Compound & Space group & System & Functional & Remark & Highest zone-center phonon [cm-1] & experiment \\
\hline
intermetallic TaNb2 & Fd-3m, cubic & - & PET-OMat-S (machine-learned potential) & without LO-TO splitting & 357 & - \\
intermetallic WRh2Al & P4/mmm, tetragonal & - & DFT-HSE06 & without LO-TO splitting & 355 & - \\
Ti2Ni2In & P4/mbm & - & MACE-MPA-0 (machine-learned potential) & without LO-TO splitting & 241 & - \\
Cd3HgSSe3 & P3m1 & - & Stillinger-Weber (force field) & without LO-TO splitting & 341 & - \\
Cd3Zn3SSe5 & P3m1, trigonal & - & DFT-PBEsol & without LO-TO splitting & 290 & - \\
intermetallic YNiAl4Sn2 & R-3m, rhombohedral & - & DFT-PBEsol & without LO-TO splitting & 348 & - \\
Al3PAs2 & I-4m2, tetragonal & - & GFN1-xTB (tight binding) & without LO-TO splitting & 401 & - \\
zinc sulfide ZnS & P3m1, trigonal & - & DFT-PBEsol & without LO-TO splitting & 339 & ZnS (F-43m): highest zone-centre phonon 277 cm⁻¹ (Raman scattering at room temperature) \\
tantalum lead carbide Ta3PbC & Cmcm, orthorhombic & - & DFT-HSE06 & without LO-TO splitting & 762 & - \\
Ga4B2As5Sb & P3m1, trigonal & - & DFT-PBEsol & without LO-TO splitting & 644 & - \\
Ag2HgSnS2Te2 & Aem2, orthorhombic & - & PET-OMat-S (machine-learned potential) & without LO-TO splitting & 300 & - \\
LiMn3C & Pm-3m & - & DFT-PBEsol & without LO-TO splitting & 753 & - \\
Co2NiAl5 & R-3m & - & MACE-MPA-0 (machine-learned potential) & without LO-TO splitting & 338 & - \\
intermetallic MnFe5Pt6 & Cmmm, orthorhombic & - & SevenNet-0 (machine-learned potential) & not the ground state; without LO-TO splitting & 185 & - \\
Cd5Hg3Se6Te2 & R3m, rhombohedral & - & Stillinger-Weber (force field) & without LO-TO splitting & 249 & - \\
TiNAt & Pmmn, orthorhombic & - & vdW-DF2 & without LO-TO splitting & 560 & - \\
intermetallic Ta2MnIn & P4/mmm, tetragonal & - & vdW-DF2 & without LO-TO splitting & 202 & - \\
YTaO4 & P-4m2 & at 10 GPa & DFT-r2SCAN & without LO-TO splitting & 716 & YTaO4 (C2/c) at ambient pressure: highest zone-centre phonon 825 cm⁻¹ (powder, Raman at room temperature) \\
rhenium molybdenum selenide ReMoSe4 & Cmmm, orthorhombic & - & PET-OMat-S (machine-learned potential) & doubtful: it relaxed to a cell whose proportions differ from the given one's by over 8%; without LO-TO splitting & 258 & - \\
intermetallic LaIrGa5 & P4/mmm, tetragonal & - & PET-OMat-S (machine-learned potential) & without LO-TO splitting & 212 & - \\
CdZrN2 & I41/amd & - & DFT (LDA) & without LO-TO splitting & 516 & - \\
lanthanum gallium telluride La2GaTe & P4/mmm, tetragonal & - & DFT-HSE06 & without LO-TO splitting & 158 & - \\
Cs2MoOBr5 & I4mm, tetragonal & - & CHGNet 0.3.0 (machine-learned potential) & without LO-TO splitting & 802 & - \\
iridium nickel silicide IrNi2Si6 & I4/mmm, tetragonal & - & MACE-MPA-0 (machine-learned potential) & without LO-TO splitting & 340 & - \\
Sn6CSe2 & C2/m, monoclinic & - & PET-OMat-S (machine-learned potential) & without LO-TO splitting & 304 & - \\
CoRh4 & I4/m & - & DFT-PBEsol & without LO-TO splitting & 237 & - \\
gray Se & - & +3% uniaxial strain along [11-20] & vdW-DF2 & without LO-TO splitting & 192 & unstrained Se (P3221): highest zone-centre phonon 237 cm⁻¹ (Raman-active A1 mode) \\
intermetallic CeNi2In & Fm-3m, cubic & - & SevenNet-0 (machine-learned potential) & without LO-TO splitting & 117 & - \\
CO2 & Pa-3 & at 4 GPa & DFT (LDA) & without LO-TO splitting & 2432 & CO2 (alpha-CO2 (cubic), Pa-3): highest zone-centre phonon 2344 cm⁻¹ (film, 65 K, infrared transmission spectroscopy) \\
Zn4BiSe2Cl & I4/mmm, tetragonal & - & MACE-MPA-0 (machine-learned potential) & without LO-TO splitting & 170 & - \\
C7H6N4S & P-1 & at 1.5 GPa & PET-OMat-S+D3(BJ) (machine-learned potential) & without LO-TO splitting & 3087 & - \\
CTe2 & Pbcn, orthorhombic & - & PET-OMat-S+D3(BJ) (machine-learned potential) & without LO-TO splitting & 1062 & - \\